First-principles data

We ran PBEsol on GeO4Si (#65) (uniaxial [001] strain of -2%) and found that its lattice constant a is 6.131 angstrom, its cell parameter along the b axis is 6.174 angstrom, its c is 2.739 angstrom, its volumetric mass density is 5.276 g/cc, its average nearest-neighbor distance is 1.808 angstrom and its shortest bond length from O to its first coordination sphere is 1.786 angstrom.

When beta-GaSe (P63/mmc) is calculated with PET-OMAD-S+D3(BJ) (machine-learned potential), the bulk modulus is 39 GPa. When GaSe (P-6m2) is measured, the bulk modulus is 35.5 GPa (synchrotron X-ray diffraction in a diamond anvil cell).

When Pb2TeS (P4/mmm) is calculated with r2SCAN, the bulk modulus is 48 GPa.

When Si5GeN8 (Pm) (+1% biaxial strain in the (001) plane) is calculated with PBE, the average electron effective mass is 0.46 m0.

When Bi3NbO9V (#4) is calculated with PBE+U, the highest spin magnetic moment among all atomic sites is 1.020 Bohr magnetons.

We ran PET-OMAD-S+D3(BJ) (machine-learned potential) on Ba4O12Sn2TiZr (#139) (ε_biax = +2% in the (100) plane) and found that its cell volume per atom is 14 Å³ per atom.

When Cd4Mn2Se3Te3 (#6) (ε_biax = -3.6% in the (001) plane) is calculated with PBE, the cell volume per atom is 30 Å³ per atom.

We ran PET-OMat-S (machine-learned potential) on La2MgIn9 (P-3m1) (-3% biaxial strain in the (0001) plane) and found that its strain energy is 14.05 meV atom⁻¹ and its average in-plane stress (σxx + σyy)/2 (tensile > 0) is -3.124 GPa.

When hcp platinum (ε_biax = +1.5% in the (0001) plane) is calculated with EAM (force field), the lowest zone-center optical phonon frequency (negative if imaginary) is 60.28 cm-1.

When antiperovskite CCo3Zn (spin-unpolarized) is calculated with rSCAN (remark: doubtful: it includes the strain energy of another functional's geometry), the energy difference ΔE relative to the calculation started from ferromagnetic (FM) order is 25.34 meV per Co atom.

When MoNbO8V2 (#65) (ε_biax = -1% in the (100) plane) is calculated with PBE, the distance from oxygen to the furthest atom in its first coordination sphere is 2.027 angstrom and the (100) out-of-plane strain is 0.333 %.

When Ba3ZrTi2O9 (Cmmm) (-1.5% uniaxial strain along [100]) is calculated with PBE, the theoretical Eg^dir is 2.087 eV.

When GeNi2Pd2Si3 (#6) (ε_biax = -0.75% in the (010) plane) is calculated with MACE-MPA-0 (machine-learned potential), the cell volume per atom is 14 Å³ per atom.

We ran PET-OMat-S (machine-learned potential) on InO4Sb3Se2 (#38) and found that its cell volume per atom is 17 Å³ per atom.

When Mg3S2Se (I-4m2) is calculated with PET-OMat-S (machine-learned potential), the elastic stiffness c44 is 24.84 GPa, the Poisson's ratio from the Hill-averaged bulk and shear moduli is 0.345, the longitudinal acoustic velocity (polycrystalline average) is 5.477 km/s, the transverse elastic wave velocity in the polycrystal is 2.664 km/s and the ΘD (elastic) is 307.6 K.

When O2PdSr (#123) (ε_biax = -1% in the (100) plane) is calculated with PBEsol, the cell volume per atom is 14 Å³ per atom.

We ran r2SCAN on V5CN4 (R-3m) (at 3 GPa) and found that its cell volume per atom is 9 Å³ per atom.

When Sb2RuFeO6 (C2/m) (at 10 GPa) is calculated with PET-OMat-S (machine-learned potential), the cell volume per atom is 12 Å³ per atom.

We ran optB86b-vdW on a 2D sheet of MoSe4W (-0.8% equibiaxial in-plane strain) and found that its average electron effective mass is 0.52 m0.

When zinc metasilicate (#72) is calculated with PET-OMAD-S (machine-learned potential), the cell volume per atom is 14 Å³ per atom. In the lab, ZnSiO3 (C2/c) shows a volume of 11.05 Å³/atom (diffraction).

We ran LDA on a sheet of Sb2Se3 (remark: doubtful) and found that its direction-averaged hole mass mh (harmonic mean) is 0.534 m0.

When Bi3CoHf5 (#193) is calculated with PBE, the formation energy from the elements is -0.2 eV per atom.

We ran PBEsol on B6C6LaLu (#160) and found that its formation energy from the elements is -0.1 eV per atom.

When AsGa4P2Sb (#8) is calculated with GFN1-xTB (tight binding), the cell volume per atom is 24 Å³ per atom.

When Ca3PSb (#156) (pressure: 2 GPa) is calculated with PBEsol, the cell volume per atom is 28 Å³ per atom.

When B5GaN5P (#156) is calculated with PET-OMat-S (machine-learned potential), the formation energy from the elements is -0.6 eV per atom.

When Mo2NbReS8 (#187) is calculated with rVV10, the cell volume per atom is 19 Å³ per atom.

We ran PBEsol on F6LiNa5 (#12) (uniaxial [100] strain of -1%) and found that its average electron effective mass is 0.58 m0.

When FeNiPd (#44) is calculated with PBEsol, the magnetic moment is 1.2 Bohr magnetons per atom.

When K5MnO4 (#31) is calculated with r2SCAN, the magnetic moment is 0.4 Bohr magnetons per atom.

We ran non-SCC DFTB (tight binding) on silicon(IV) oxide (#70) (uniaxial [100] strain of +1%) and found that its cell volume per atom is 13 Å³ per atom. In experiments on unstrained SiO2 (P3221), the volume is 12.56 Å³/atom (diffraction).

We ran PBE+D3(BJ) on Bi3SbSeTe5 (Pm) (-2.4% uniaxial strain along [100]) and found that its theoretical Eg^dir is 0.246 eV.